Benchmark for Au2HfIn (Fm-3m)

Volume: calculated: DFT (r2SCAN) 19.1 Å³/atom; AM05 18.62 Å³/atom; hybrid DFT (HSE06) 19.16 Å³/atom; DFT (LDA) 18.24 Å³/atom; HISS 19.01 Å³/atom; vdW-DF2 21.48 Å³/atom; DFT-PBE 19.6 Å³/atom; SevenNet-l3i5 (machine-learned potential) 19.65 Å³/atom; SCAN 18.69 Å³/atom; DFT-PBEsol 18.68 Å³/atom; WC 18.85 Å³/atom; PET-OMAD-S (machine-learned potential) 18.71 Å³/atom | measured: 17.28 Å³/atom (diffraction)
Lattice constant a: calculated: DFT-PBEsol 6.685 Å; DFT (r2SCAN) 6.735 Å | measured: 6.514 Å (Cu2AlMn type, major phase of a two-phase alloy; Heusler ordering not confirmed, X-ray powder diffraction)